First-principles data

Q: What does GW (G0W0@PBE) give for MgCd2Zn3S6 (P3m1) (under biaxial strain of -1% in the (11-20) plane)?
A: The calculated band gap is 2.51 eV.

Task: estimate the GGA-PBEsol result for BaSr3S4 (P4/mmm).
Answer: enthalpy of formation -2.17 eV per atom

Q: What does PBEsol+DMFT give for CuSiO3 (copper(II) metasilicate) (Pmma) ((001) biaxial strain, ε∥ = -2.4%, ε⊥ = 0) (remark: not the ground state)?
A: The calculated band gap is 3.90 eV.
Measurements on unstrained CuSiO3 (dehydrated dioptase, R-3) find a band gap of 3.52 eV (powder, 300 K, UV-VIS reflectance).

Task: estimate the DFT-LDA result for RhNi2Pt2 (C2/m) (remark: doubtful: the smearing may have much effect on the result).
Answer: mean density of states in a window of roughly ±0.2 eV centred on EF 1.972 states/eV per atom, spin polarisation in the vicinity of the Fermi level -4.07 % and maximum spin magnetic moment on a single atom 0.257 μB

Task: estimate the r2SCAN+D3(BJ) result for CI2Se4 (Pna2_1) (at a pressure of 4 GPa).
Answer: calculated Eg (direct) 1.503 eV

Task: estimate the rVV10 result for C6H3Cl3 (C2/c) (under biaxial strain of -1.6% in the (001) plane).
Answer: mean atomic volume 13.9 Å^3/atom

Task: estimate the HSE12 result for TiNi5Cu2 (I4/mmm).
Answer: mean atomic volume 11.2 Å^3/atom

Q: What does PBEsol+DMFT give for TaV3B4 (Cm) (chemically ordered, Cm)?
A: The largest local d moment surviving at long times in the paramagnet is 0.074 μB, the maximum short-time (τ = 0) d-shell moment is 1.781 μB and the quasiparticle mass enhancement factor m*/mb is 1.162.

Task: estimate the PET-OMat-S (machine-learned potential) result for ScNiGa (P-62m) (uniaxially strained by -3% along [1-100]).
Answer: strain-induced change in total energy 4.818 meV atom⁻¹ and applied uniaxial stress (σ > 0 for tension) -3.162 GPa

Q: What does GGA-PBEsol give for TiO (titanium(II) oxide) (P-62m) ((0001) biaxial strain, ε∥ = +1.5%, ε⊥ = 0) (remark: doubtful: the average over energy may be far from the value at the Fermi level itself, and can even change the other way)?
A: The mean density of states in a window of roughly ±0.2 eV centred on EF is 0.156 states/eV per atom.

Task: estimate the HLE17 result for Cu2GeS3 (copper germanium sulphide) (Imm2) (under biaxial strain of +3% in the (100) plane).
Answer: calculated Eg (direct) 0.212 eV
Experiment gives unstrained Cu2GeS3 (Cc) a band gap of 1.59 eV (exciton photoluminescence).

Task: estimate the GGA-PBEsol result for Ca2LaAgSe4 (Cmmm) (remark: doubtful).
Answer: CBM effective mass 0.55 m_0

Task: estimate the DFT-LDA result for ZrTa2C3 (I4/mmm) (uniaxially strained by +2.4% along [100]).
Answer: mean density of states in a window of roughly ±0.2 eV centred on EF 0.311 states/eV per atom

Q: What does rev-vdW-DF2 give for ReMo2PtTe8 (P2/m)?
A: The mean density of states in a window of roughly ±0.4 eV centred on EF is 0.837 states/eV per atom.

Q: What does HSE06@PBE give for AlB2N3 (C2/m)?
A: The calculated Eg (direct) is 4.432 eV.

Task: estimate the GGA-PBEsol result for Au8Zn2In (C2/m).
Answer: mean density of states in a window of roughly ±0.4 eV centred on EF 0.272 states/eV per atom

Task: estimate the PBEsol+DMFT result for CrS (chromous sulfide) (P6_3/mmc).
Answer: largest local d moment surviving at long times in the paramagnet 2.846 μB and maximum short-time (τ = 0) d-shell moment 3.216 μB

Q: What does DD-PBE0 give for C18H10Cl2 (P-1)?
A: The calculated Eg (direct) is 2.541 eV.

Q: What does GGA-PBEsol give for La2CrRu3P4 (P-4m2)?
A: The mean density of states in a window of roughly ±0.2 eV centred on EF is 0.680 states/eV per atom, the spin polarisation in the vicinity of the Fermi level is -9.93 %, the maximum spin magnetic moment on a single atom is 2.316 μB, the E_MCA (positive: easy axis, negative: easy plane) is 0.153 meV atom⁻¹, the volumetric magnetocrystalline anisotropy Kmc (positive for easy axis, negative for easy plane) is 1.487 MJ/m³ and the element-resolved orbital moment for the most magnetic element is -0.005 μB.

Task: estimate the HSE06+D3 result for AsGaO3 (P4mm).
Answer: calculated band gap 1.75 eV

Task: estimate the DFT-LDA result for LaGa2 (P6/mmm) (uniaxially strained by -1% along [1-100]).
Answer: mean atomic volume 22.4 Å^3/atom
Experimentally, unstrained LaGa2 (P6/mmm) has a volume of 23.79 Å³/atom (diffraction).

Q: What does vdW-DF-cx give for Ca2PtNi3 (R-3m)?
A: The mean atomic volume is 15.7 Å^3/atom.

Task: estimate the evGW@r2SCAN result for CClN (Pmmn).
Answer: calculated band gap 10.81 eV

Task: estimate the HSE result for IrIn2 (Fddd).
Answer: mean atomic volume 19.9 Å^3/atom